With SCAN, we obtain for monoclinic CuCd2InS4 in Cm a formation energy of -0.69 eV/atom.
Calculations on orthorhombic Cu6GaSb in Pmm2 with r2SCAN+rVV10 (remark: doubtful: it includes the strain energy of another functional's geometry) yield a formation energy of -0.01 eV/atom.
With r2SCAN meta-GGA, we obtain for PbSn2HgSe4 in Imma (Imma order with 46% unlike pairs) a density of 7.415 g/cm³, a mean distance to the nearest neighbour of 2.976 Å, a lattice constant a of 8.419 Å, a lattice constant b of 8.488 Å and a lattice constant c of 12.05 Å.
With r2SCAN+rVV10, we obtain for trigonal Hf4SnS4Se6 in P3m1 (+2% uniaxial strain parallel to [1-100]) a mean transverse strain of -0.408 %.
Calculations on orthorhombic Zr3TiHf2Ge4 in Amm2 with PET-MAD-S 1.6 (machine-learned potential) (remark: without LO-TO splitting) yield a highest zone-center phonon frequency of 251 cm-1.
Calculations on Li7NbO6 in R3 (-1% biaxial strain in the (11-20) plane) with r2SCAN meta-GGA yield a hole mass (harmonic mean over directions) of 1.255 m_e, an energy relative to the unstrained cell of 1.556 meV/atom and a mean in-plane stress, positive in tension of -2.120 GPa.
With r2SCAN+rVV10, we obtain for Rh6Pt in C2/m (+1.6% uniaxial strain along [010]) a calculated band gap of 0.00 eV.
Experimentally, Fe (fcc, Fm-3m) has an ordered moment of 0.7 μB (for Fe, metastable fcc phase). With AM05, we obtain for cubic Fe in Fm-3m (parallel spin alignment) a density of states within about 0.4 eV of the Fermi level of 1.612 states/eV per atom and a largest spin moment on one atom of 0.040 μB.
Calculations on monoclinic TlSeO2F in P2_1/m with mBJ yield a hole mass (harmonic mean over directions) of 2.071 m_e.
With RPA@r2SCAN, we obtain for Ni2AuAgIn2 in Amm2 a formation energy of -0.07 eV/atom.
Calculations on tetragonal MgCdTe2 in P-4m2 with r2SCAN meta-GGA yield a volume of 34.5 Å³/atom.
With r2SCAN meta-GGA, we obtain for trigonal B2NAs in P3m1 (keeping the B2NP lattice) a density of states within about 0.4 eV of the Fermi level of 0.285 states/eV per atom.
With rev-vdW-DF2, we obtain for monoclinic HfZrV2Se8 in P2/m (at 2 GPa) a net magnetic moment of 0.18 μB/atom.
Calculations on GaAl2BN4 in P2/m with HSE06 hybrid DFT yield a volume of 8.1 Å³/atom.
Calculations on tetragonal Cs2SnF2I4 in I4/mmm with r2SCAN meta-GGA yield a calculated smallest direct gap of 1.787 eV.
Calculations on U4ReOsAl6 in P-3m1 (+3% uniaxial strain along [0001]) with GGA-PBEsol yield a density of states within about 0.4 eV of the Fermi level of 1.601 states/eV per atom, a spin polarisation near the Fermi level of 39.66 %, a largest spin moment on one atom of 1.794 μB, an energy relative to the unstrained cell of 8.658 meV/atom and a uniaxial stress, positive in tension of 5.360 GPa.
With GGA-PBEsol, we obtain for hexagonal LaPdAl in P-6m2 a formation energy of -0.69 eV/atom.
Calculations on AuNbN2 in R-3m with r2SCAN meta-GGA yield a volume of 13.4 Å³/atom.
With HSE06 hybrid DFT, we obtain for cubic Tl2LiAlH6 in Fm-3m an onset of strong absorption (10 per μm) of 3.842 eV, a reflectance at 589 nm of 19.91 %, a refractive index at 589 nm of 2.611, an extinction coefficient at 589 nm of 0.000, a refractive index at 193 nm of 1.732 and an extinction coefficient at 193 nm of 2.784.
Calculations on monoclinic La2AlLuO6 in Pm (+1% uniaxial strain parallel to [001]) with PET-OMat-S (machine-learned potential) yield a volume of 16.8 Å³/atom.
With r2SCAN meta-GGA, we obtain for orthorhombic LaYAl2O6 in Imm2 (at 6 GPa) a longest distance from La to its first shell of neighbours of 2.922 Å and a change in volume of -2.724 %.
Calculations on hexagonal Ti3Ir3Ge2Si in P-62m with r2SCAN meta-GGA (remark: doubtful: the average over energy may be far from the value at the Fermi level itself, and can even change the other way) yield a density of states within about 0.2 eV of the Fermi level of 0.670 states/eV per atom.
With rigid-ion Morse (force field), we obtain for tetragonal BaTiO3 an energy relative to the Amm2 structure of 0.00 meV/atom.
With GGA-PBEsol, we obtain for tetragonal TiCoIrAl in P4_222 (keeping the TiCoNiAl lattice) a density of states within about 0.4 eV of the Fermi level of 0.602 states/eV per atom, a spin polarisation near the Fermi level of 11.51 %, a shear modulus (Hill average) of 88.92 GPa, a Young's modulus (Hill average) of 241.8 GPa, an elastic constant C11 of 356.8 GPa and an elastic constant C12 of 230.9 GPa.
With PET-OMat-S (machine-learned potential), we obtain for triclinic Mg2Zn4Se5S in P1 a formation energy of -0.89 eV/atom.
Calculations on Ag4WO5 in I4/m (+2% biaxial strain in the (001) plane) with DFT-LDA yield a calculated band gap of 0.00 eV.
With PBEsol+D3(BJ), we obtain for NOIF4 in I4cm (at 1 GPa) a volume of 14.7 Å³/atom.
When C14H14Cl2N2O4Pt (C2/c) at ambient pressure is measured, the volume is 10.99 Å³/atom (150 K, diffraction). With PET-OMat-S+D3(BJ) (machine-learned potential), we obtain for monoclinic C14H14Cl2N2O4Pt in C2/c (at 3 GPa) a volume of 9.4 Å³/atom.
With GGA-PBEsol, we obtain for Cu2ZnGeS4 in Ama2 a mean electron effective mass of 0.11 m_e.
With vdW-DF2, we obtain for trigonal Nb3SnS5Se3 in P3m1 a density of states within about 0.4 eV of the Fermi level of 0.533 states/eV per atom.
Calculations on Rh3Co5 in I-4m2 with r2SCAN meta-GGA yield a density of states within about 0.2 eV of the Fermi level of 0.828 states/eV per atom, a spin polarisation near the Fermi level of -52.12 % and a largest spin moment on one atom of 2.158 μB.
In experiments on RbN3 (I4/mcm), the density is 2.79 g/cm³. Calculations on rhombohedral RbN3 in R-3m with GGA-PBEsol yield a density of 2.293 g/cm³, a mean distance to the nearest neighbour of 1.635 Å, a lattice constant a of 4.403 Å, a lattice constant c of 16.50 Å and a mean distance from the Rb site to its 6 nearest neighbours of 2.985 Å.